Computed values

Task: estimate the DFT-HSE06 result for K2Na2BeP2 (R-3m).
Answer: computed band gap 1.8 eV

Q: What does G0W0 with spin-orbit coupling give for β-tellurium(IV) oxide (Pbca)?
A: The computed band gap is 3.8 eV.
Experiment gives TeO2 (Pbca) an optical gap of 3.7 eV (optical absorption).

Task: estimate the DFT-r2SCAN result for Cs2MgZn2Te4 (Ibam).
Answer: computed band gap 2.5 eV

Q: What does DFT-HSE06 give for InGeSe (R-3m)?
A: The computed band gap is 0.8 eV.